DFT (LDA) gives GaAs (gallium arsenide) a volume of 22.3 A^3/atom. When it is measured, the volume is 22.59 Å³/atom (diffraction).
DFT-PBEsol gives tetragonal GaAl6BN8 (No. 115) (biaxial ε∥ = -1%, (001) plane) a volume of 9.8 A^3/atom.
PBEsol+SOC gives tetragonal Sc3CoNi2 (No. 123) a computed Eg of 0.00 eV.
PET-OMat-S (machine-learned potential) predicts that tetragonal BeCN2 (No. 119) (+2% axial strain along [001] at fixed cross-section) (remark: without LO-TO splitting) has a highest-frequency Γ mode without LO–TO splitting of 2105 1/cm.